First-principles data

Task: estimate the GGA-PBEsol result for HfZr2WO8 [P-4m2].
Answer: ρ_calc 8.765 g cm⁻³, average nearest-neighbor distance 2.084 Å, unit-cell parameter a 3.562 Å, average distance from Hf to its 8 nearest neighbors 2.195 Å and average distance from Zr to its 8 nearest neighbors 2.203 Å

Q: What does GGA-PBEsol give for the (110) surface plane of fcc Co (8.6 Å slab)?
A: The electron work function is 4.55 eV.
When Co (fcc, Fm-3m) is measured, the work function is 5 eV.

Q: What does MACE-MPA-0 (machine-learned potential) give for substitutional Sc on the Nb site (Sc_Nb) in NbMoSe3Te [P3m1] (1 of 4 replaced) (remark: doubtful: it includes the strain energy of another functional's geometry)?
A: The substitutional energy is -0.83 eV.

Q: What does GGA-PBEsol give for the (11-20) surface of Ti2SiGe [P-6m2] (3.5 Å film)?
A: The specific surface energy is 1.60 J/m2.

Task: estimate the vdW-DF-cx result for the (001) surface of Ni3Sn2Sb2 [C2/m] (15.3 Å film).
Answer: electron work function 4.31 eV

Task: estimate the GGA-PBEsol result for a neutral N vacancy (V_N) (next to 2 In and 4 Ti) in Ti3InN4 [Pm-3m] (32 atoms/cell).
Answer: near-Fermi-level density of states (DOS, window half-width ≈ 0.4 eV) 0.455 states/eV per atom

Q: What does revPBE give for ZrTiGe2O8 [Immm] (remark: doubtful: it includes the strain energy of another functional's geometry)?
A: The formation energy from the elements is -2.17 eV per atom.

Q: What does r2SCAN+rVV10 give for the neutral I self-interstitial (I_i) in Rb2O6IBr [R3m] (30-atom supercell, referenced to the pure elements) (remark: doubtful: it includes the strain energy of another functional's geometry)?
A: The defect formation energy is 1.67 eV.

Task: estimate the GGA-PBE result for substitutional Ag on the Hg site (Ag_Hg) in HgZnC2O6 [R-3] (1 of 4 replaced).
Answer: net magnetic moment of the simulation cell (spin only) 0.999 μ_B and maximum spin magnetic moment on a single atom 0.322 μ_B

Task: estimate the PBE+D3(BJ) result for Hg2Zr2P3Cl3 [C2/m].
Answer: formation energy from the elements -0.65 eV per atom

Task: estimate the HSE result for SnSSe [P2_1/m].
Answer: calculated energy gap 1.46 eV
As measured, SnSSe (alloy, P-3m1) has a band gap of 1.59 eV (nanostructure, diffuse reflectance).

Q: What does LDA give for the (11-20) surface of Al5PAs3Sb [R3m] (8.1 Å film)?
A: The average nearest-neighbor distance is 2.420 Å, the slab thickness between the outermost nuclei is 7.312 Å and the minimum distance between any two atoms is 2.313 Å.